{"formula": "stannite Cu₂CdSnSe₄", "case": "biaxial ε∥ = -1.2%, (100) plane", "xc": "r2SCAN", "volume [Å³ per atom]": 24, "measured": "unstrained Cu2CdSnSe4 (I-42m): volume = 24.26 Å³/atom (diffraction)"}